CoCuNiTa (No. 47) by HSE12 (remark: doubtful: a missing or small moment may come from starting with too little spin, or none) => atomic volume 12.3 Å3/atom
Al3Cu2 (No. 164) by GGA-PBEsol => atomic volume 14.5 Å3/atom
rock-salt OSr by rigid-ion Morse (force field) => atomic volume 17.0 Å3/atom; vs experiment: volume = 17.18 Å³/atom (diffraction)
SbS2 (C2/m), +0.5% biaxial strain in the (001) plane by DFT-LDA => atomic volume 22.0 Å3/atom